First-principles data

Task: estimate the r²SCAN result for the neutral Ga vacancy (VGa) (site 2 of 5) in InGa5P2As4 in P3m1 (36 atoms per supercell).
Answer: calculated widest band gap in the vicinity of the Fermi level 0.319 eV and calculated HOMO-LUMO gap 0.000 eV

Q: What does HSE06@PBE give for an atomically thin sheet of ordered GeS0.25Se0.25Te0.5 in Pm (number of layers: 2) (remark: doubtful)?
A: The E_vac − E_VBM is 4.38 eV.

Task: estimate the GGA-PBEsol result for Cu-site Ag (AgCu) in CuSe2 in Pnnm (sublattice concentration 1/8).
Answer: substitutional energy 0.30 eV

Q: What does GGA-PBE give for the ordered Sn0.5Ge0.5Te(010) surface in Cm (6.4 Å thick film)?
A: The calculated direct band gap is 0.499 eV.

In the lab, AgTlSe (Pnma) shows a = 7.476, b = 4.638, c = 8.69 Å (diffraction, on the paper's own axes) and a density of 8.93 g/cm³ (TiNiSi type, X-ray diffraction).
Task: estimate the GGA-PBE result for AgTlSe in Pnma.
Answer: lattice constant a 8.467 angstrom, lattice parameter b 4.694 angstrom, c 7.667 angstrom, mass density 8.528 g cm⁻³, average nearest-neighbour interatomic distance 2.890 angstrom and minimum nearest-neighbour distance 2.693 angstrom

Q: What does GGA-PBE give for MoNiSi in F-43m?
A: The lattice constant a is 5.603 angstrom, the mass density is 6.901 g cm⁻³, the average nearest-neighbour interatomic distance is 2.426 angstrom and the minimum nearest-neighbour distance is 2.426 angstrom.

Task: estimate the GGA-PBEsol result for the TaGe2(0001) surface in P6222 (4.5 Å thick film).
Answer: surface energy 1.81 J/m²

Q: What does LDA give for the (001) surface of Co2GeSi in P21 (4.5 Å film)?
A: The E_vac − E_F is 4.88 eV.

In experiments on bulk In2O3 (corundum type, R-3c), the band gap is 3.0 eV (approximate).
Task: estimate the LDA result for the corundum-type In2O3(0001) surface in R-3c (7.3 Å thick film).
Answer: calculated bandgap energy 1.76 eV

Experiment gives MoSSe (P3m1) an optical gap of 1.68 eV (film, 1 layer, photoluminescence).
Task: estimate the PBE+D3(BJ) result for MoSSe in P3m1.
Answer: calculated widest band gap in the vicinity of the Fermi level 0.529 eV and calculated HOMO-LUMO gap 0.529 eV

Q: What does LDA give for the TiNbGe4(110) surface in F222 (6.5 Å thick film)?
A: The E_vac − E_F is 4.61 eV.

Task: estimate the GGA-PBEsol result for a (100)-oriented film of InBi (approx. thickness 12 Å, As instead of the outermost Bi) (remark: doubtful).
Answer: electronic density of states near the Fermi level (within about 0.2 eV) 0.269 states/eV per atom

Q: What does LDA give for Cd2Mg7ZnTe10 in Pm?
A: The calculated bandgap energy is 1.42 eV.

In experiments on KAlF4 (P4/mbm), a = 5.043, c = 6.164 Å (tetragonal, neutron diffraction).
Task: estimate the GGA-PBEsol result for KAlF4 in P4/mbm.
Answer: lattice constant a 5.060 angstrom and c 6.196 angstrom

In the lab, bulk BAs (F-43m) shows a smallest direct gap of 4.12 eV (298 K, ellipsometry).
Q: What does LDA give for an atomically thin sheet of BAs in P63/mmc (number of layers: 1)?
A: The calculated direct band gap is 0.717 eV.

Task: estimate the GGA-PBEsol result for Zn-site Cu (CuZn) (next to 4 S) in ordered Mg0.25Zn0.75S0.75Se0.25 in R3m (sublattice concentration 1/12).
Answer: substitutional energy 1.69 eV

Q: What does LDA give for the β-LiGaO2(100) surface (13.5 Å thick film)?
A: The electron affinity is 4.10 eV.

Task: estimate the SevenNet-l3i5 (machine-learned potential) result for MnNiCo2Pd12 in I4/mmm.
Answer: aggregate shear-wave velocity V_S 2.383 km/s and elastic Debye temperature θ_D 324.6 K

Task: estimate the LDA+SOC result for a neutral Th interstitial in ThRh3 in Pm-3m (32-atom cell, Th-rich) (remark: doubtful: it includes the strain energy of another functional's geometry).
Answer: defect formation energy -1.88 eV

Task: estimate the revTPSS result for the YTaO4(010) surface in P21/c (4.9 Å thick film) (remark: doubtful: it includes the strain energy of another functional's geometry).
Answer: surface energy 0.69 J/m²

Q: What does HSE06@PBE give for the ordered CsCl0.5Br0.5(10-10) surface in R-3m (4.4 Å thick film)?
A: The electron affinity is 1.61 eV.

Task: estimate the PET-OMat-S (machine-learned potential) result for SnCdSeTe in R3m.
Answer: formation energy -0.37 eV atom⁻¹

Q: What does PET-OMAD-S (machine-learned potential) give for neutral Ge on the Si site (GeSi) (site 4 of 5) in GeSi5C6 in P3m1 (supercell size: 48 atoms, reference: pure elements)?
A: The defect formation energy is 1.34 eV.

Task: estimate the GGA-PBEsol result for RhCu2Ag in P2/m.
Answer: formation energy 0.16 eV atom⁻¹

Q: What does GGA-PBE give for Li4Zn4As3P in P-43m?
A: The effective mass of electrons is 0.06 m_e.

Q: What does GGA-PBEsol give for the neutral C vacancy (VC) (site 5 of 6) in SnSi5C6 in P3m1 (48 atoms per supercell)?
A: The calculated HOMO-LUMO gap is 0.019 eV.

Measurements on TlSe (I4/mcm) find a formation enthalpy of -14.57 kcal/mol (298 K).
Task: estimate the GGA-PBE result for TlSe in P63/mmc.
Answer: formation energy -0.22 eV atom⁻¹

Task: estimate the GGA-PBEsol result for Zr-site Sc (Sc_Zr) in C15 ZrV2 in Fd-3m (sublattice concentration 1/8) (remark: doubtful).
Answer: electronic density of states near the Fermi level (within about 0.4 eV) 1.790 states/eV per atom

Q: What does GGA-PBEsol give for ordered GaP0.25As0.75 in Cm?
A: The V/N is 22.4 Å^3/atom.

Task: estimate the GGA-PBE result for CdSn2O3 in Cm.
Answer: formation energy -1.19 eV atom⁻¹

Task: estimate the GGA-PBE result for the Y2Si3N4O3(100) surface in P-421m (3.8 Å thick film) (remark: doubtful: it includes the strain energy of another functional's geometry).
Answer: surface energy 1.67 J/m²

Q: What does MS2 give for the (11-20) surface of TaAs in P-6m2 (11.8 Å film)?
A: The electronic density of states near the Fermi level (within about 0.2 eV) is 0.373 states/eV per atom.